First-principles data

Compound & Space group & System & Functional & Result & observed \\
\hline
P1 Sn1 Zr2 & P6$_3$/mmc, no. 194 & - & PET-OMat-S (machine-learned potential) & K$_0$ 104 GPa & - \\
Se5 Ti3 & C2/c, no. 15 & +1.2% uniaxial strain along [010] & r2SCAN & mean atomic volume 21.0 A^3/atom & - \\
A15 Nb3Pt & Pm-3n & - & TPSS & mean atomic volume 17.4 A^3/atom & volume = 17.13 Å³/atom (diffraction) \\
Ca2Nb2O7 & C2/m & -2% biaxial strain in the (001) plane & r2SCAN & E$_{strain}$ 5.408 meV atom⁻¹; avg. in-plane stress (+ = tension) -2.628 GPa & - \\
orthorhombic BeSiN2 & Pna21 & -0.75% biaxial strain in the (001) plane & rSCAN & harmonic mean of the directional hole effective masses 1.110 m0 & - \\
S5 Se3 Sn2 Ta1 Ti1 & Pm, no. 6 & - & r²SCAN+D3(BJ) & enthalpy of formation -0.86 eV per atom & - \\
HoGa2 & Fd-3m & - & PBEsol & magnetic moment 1.18 Bohr magnetons per atom & - \\
rock-salt ZnS & Fm$\bar{3}$m, no. 225 & -1.6% biaxial strain in the (001) plane & PET-OMat-S (machine-learned potential) & mean atomic volume 16.3 A^3/atom & unstrained ZnS (4-layer polytype, P63mc): volume = 19.81 Å³/atom (diffraction) \\